Computed values

Compound & Symmetry & System & Method & Remark & Ionization energy [eV] & observed \\
\hline
Ag2HgSiTe4 & I-42m & (001) face & r²SCAN+rVV10 & - & 4.92 & - \\
GeAsN3 & P2_1 & (20-1) face & r2SCAN & - & 5.19 & - \\
ScInTe3 & C2/m & (20-1) face & r2SCAN & - & 5.35 & - \\
CuNiSbS3 & P212121 & (001) surface, no spin & r2SCAN & - & 5.16 & - \\
Ca3SbBO3 & P6_3/mmc & (11-28) face & r²SCAN+rVV10 & - & 3.71 & - \\
Cs2Mg3Te4 & Ibam & (001) face & r²SCAN+rVV10 & - & 3.23 & - \\
SrWN3 & P2_1/c & (010) face & r²SCAN+rVV10 & - & 3.99 & - \\
CsTeSe3 & P21/c & (10-2) surface & r²SCAN+rVV10 & - & 3.54 & - \\
ordered Mg0.25Cd0.25Zn0.5O & Pmn2_1 & (110) face & r2SCAN & - & 5.95 & - \\
K2Te3O7 & P-1 & (01-2) face & r2SCAN & - & 5.78 & - \\
wolframite-type MgWO4 & P2/c & (010) face & r2SCAN & - & 7.31 & - \\
ScGeTe4 & P-1 & (001) face & r²SCAN+D4 & - & 5.18 & - \\
CaSn4Te5 & I4/mmm & (110) face & r²SCAN+rVV10 & - & 4.38 & - \\
pyrochlore Y2Ti2O7 & - & (110) face & r2SCAN & - & 5.90 & - \\
K2HgGeTe4 & I-42m & (100) surface & r2SCAN & - & 5.40 & - \\
rutile SnO2 & P42/mnm & (110) surface & r²SCAN+rVV10 & - & 7.69 & SnO2 (rutile, P42/mnm): ionisation energy 8.5 eV \\
MnAs2O6 & P-31m & (10-12) face & r²SCAN+U & - & 6.33 & - \\
AgIn5Te8 & P-42m & (001) face & r2SCAN & - & 5.14 & - \\
CsDyO2 & P6_3/mmc & (0001) face & r2SCAN & 4f levels left out & 2.09 & - \\
monoclinic BiScO3 & - & (111) face & r2SCAN & - & 5.52 & - \\
Cs2AgNbTe4 & Fddd & (001) face & r²SCAN+rVV10 & - & 4.43 & - \\
Ca3SnF2 & Cmcm & (110) face & r2SCAN & - & 2.80 & - \\
SrCd3O4 & Cmmm & (201) face & r2SCAN & - & 4.51 & - \\
trigonal Te & - & (10-10) face & r²SCAN+rVV10 & - & 4.93 & Te (P3121): ionisation energy 4.9 eV (photoemission threshold) \\